Computed values

BeAg2SnTe4 (I-42m), +2.25% shear strain between [100] and [001] by DFT-LDA -> D(E) averaged from about 0.2 eV below to about 0.2 eV above E$_F$ 0.204 states/eV per atom
trigonal BaOSeZn (P3m1) by DFT (PBEsol) -> Hill shear modulus 22.40 GPa, Young's modulus (Voigt–Reuss–Hill average) 59.48 GPa, stiffness matrix element C11 100.9 GPa, stiffness matrix element C12 46.97 GPa, stiffness matrix element C13 39.85 GPa
orthorhombic Mg$_2$N$_3$P (Cmc2$_1$), (100)-plane biaxial strain: -1% by PET-OMat-S (machine-learned potential) -> atomic volume 10.9 Å^3/atom; vs expt.: unstrained Mg2N3P (Cmc21): volume = 10.87 Å³/atom (diffraction)
rhombohedral Ba$_2$CuSi (R3m) by HSE06 hybrid DFT -> D(E) averaged from about 0.2 eV below to about 0.2 eV above E$_F$ 0.340 states/eV per atom, mean Fermi velocity ⟨v$_F$⟩ 4.176 10⁵ m/s, Hill shear modulus 7.07 GPa, Young's modulus (Voigt–Reuss–Hill average) 18.55 GPa, stiffness matrix element C11 51.32 GPa, stiffness matrix element C12 10.97 GPa